* Ba2AlTaO6 (Fm-3m): DFT (r2SCAN) density 7.58 g/cm³, energy above competing phases 0 meV/atom, cohesive energy 6.55 eV/atom
* ScSbSe3 (C2/c), (100) surface, slab: large: r2SCAN+rVV10 adsorption energy of CO by the try's functional -0.71 eV
* monoclinic NbO2(NO3) (C2/c): hybrid DFT (HSE06) calculated band gap 2.8 eV
* beta-MgMoO4 (C2/m): r2SCAN+rVV10 volume 13 Å³ per atom [experiment: volume = 13.23 Å³/atom (293 K, diffraction)]